{"compound": "vacancy-ordered double perovskite Rb2TeBr6", "space_group": "Fm-3m", "system": "on the r2SCAN+rVV10 structure", "measured": "optical gap 2.07 eV (powder, UV-visible absorption edge)", "method": "an optimally tuned hybrid with spin-orbit coupling", "calculated band gap [eV]": 3.15}
{"compound": "rhombohedral antimony telluride", "system": "on the r2SCAN+rVV10 structure", "measured": "band gap 0.3 eV (rhombohedral)", "method": "r2SCANh", "calculated band gap [eV]": 0.57}
{"compound": "MnP-type iridium monosilicide", "space_group": "Pnma, No. 62", "method": "r2SCANh", "calculated band gap [eV]": 0.00}
{"compound": "CsSmGeSe₄", "space_group": "P2₁2₁2₁, No. 19", "system": "on the r2SCAN+rVV10 structure", "measured": "band gap 2.2 eV", "method": "r2SCAN0", "remark": "4f levels left out", "calculated band gap [eV]": 3.47}
{"compound": "Cs₂Hg₃S₄", "space_group": "Ibam, No. 72", "system": "on the r2SCAN+rVV10 structure", "measured": "band gap 2.81 eV (direct)", "method": "LC-ωPBE", "calculated band gap [eV]": 7.88}
{"compound": "PrLuSe3", "space_group": "Cmcm", "measured": "band gap 1.56 eV (powder, diffuse reflectance)", "method": "B3LYP", "remark": "4f levels left out", "calculated band gap [eV]": 1.74}
{"compound": "CsNbB₂O₆", "space_group": "Pmn2₁, No. 31", "method": "HSEsol", "calculated band gap [eV]": 4.88}
{"compound": "NaYTe₄O₁₀", "space_group": "P4₂/nbc, No. 133", "system": "on the r2SCAN structure", "method": "DD-r2SCANH with spin-orbit coupling", "calculated band gap [eV]": 5.68}
{"compound": "lithium triniobate", "space_group": "P2₁/c, No. 14", "measured": "band gap 3.71 eV (powder, diffuse reflectance)", "method": "r2SCANh", "calculated band gap [eV]": 4.48}
{"compound": "alpha-quartz GeO2", "space_group": "P3121", "measured": "band gap 6.6 eV (hexagonal, quartz type)", "method": "r2SCAN0", "calculated band gap [eV]": 6.87}
{"compound": "KIn(TeO₃)₂", "space_group": "Pnma, No. 62", "system": "on the r2SCAN structure", "method": "G0W0@HSE06", "calculated band gap [eV]": 5.34}
{"compound": "cesium silver antimony chloride double perovskite", "space_group": "Fm3̄m, No. 225", "method": "r2SCAN", "calculated band gap [eV]": 1.62}
{"compound": "monazite-type strontium selenate", "method": "PBEsol", "calculated band gap [eV]": 3.78}
{"compound": "cubic gallium phosphide", "system": "on the r2SCAN structure", "measured": "band gap 2.24 eV (300 K)", "method": "an optimally tuned hybrid with spin-orbit coupling", "calculated band gap [eV]": 2.31}
{"compound": "lithium metagermanate", "space_group": "Cmc2₁, No. 36", "measured": "optical gap 6.0 eV", "method": "PBE0", "calculated band gap [eV]": 6.45}
{"compound": "ZnB12O14(OH)10", "space_group": "P21/c", "method": "PBE", "calculated band gap [eV]": 5.83}